Crystal & Symmetry & Method & V/N [Å³/atom] & observed \\
\hline
Na2AgIn3S6 & C2/m & r2SCAN+D4 & 20.3 & - \\
AlBe$_{2}$Ni$_{3}$ & P$\bar{3}$m1, trigonal & DFT (PBE) & 10.1 & - \\
In4Te2SeS & Pm & PET-MAD-S 1.6+D3(BJ) (machine-learned potential) & 31.2 & - \\
B$_{2}$PSb & P$\bar{4}$m2, tetragonal & PBE+D3(BJ) & 14.3 & - \\
Al$_{2}$AsGaSb$_{2}$ & Imm2, orthorhombic & PET-MAD-S 1.6 (machine-learned potential) & 27.1 & - \\
GaIn$_{3}$N$_{6}$Sc$_{2}$ & Cm, monoclinic & MACE-MPA-0 (machine-learned potential) & 14.8 & - \\
Nb$_{4}$O$_{15}$Ta$_{2}$ & Cm, monoclinic & r2SCAN meta-GGA & 12.9 & - \\
CaC2-I & I4/mmm & SevenNet-l3i5 (machine-learned potential) & 16.2 & CaC2 (P-1): volume = 16.32 Å³/atom (diffraction) \\
Al$_{2}$NP & R3m, rhombohedral & PBE+D3(BJ) & 15.0 & - \\
ordered Sc$_{0.5}$In$_{0.5}$N & P4/mmm, tetragonal & CHGNet 0.3.0 (machine-learned potential) & 12.2 & - \\
S$_{3}$Sb$_{2}$ & C2/m, monoclinic & PET-OMAD-S+D3(BJ) (machine-learned potential) & 21.8 & S3Sb2 (Pnma): volume = 24.41 Å³/atom (diffraction) \\
3R-Ta2CS2 & R-3m & PBE+D3(BJ) & 15.4 & - \\
F$_{6}$K$_{2}$MgZn & Fm$\bar{3}$m, cubic & r2SCAN+D3(BJ) & 12.8 & - \\
ordered Ba$_{1.5}$Sr$_{0.5}$S$_{3}$ & Imm2, orthorhombic & r2SCAN meta-GGA & 28.0 & - \\
In$_{3}$O$_{6}$Sc & R3, rhombohedral & WC & 12.7 & - \\
hcp Lu & - & PET-MAD-S 1.6 (machine-learned potential) & 28.1 & volume = 29.69 Å³/atom (diffraction) \\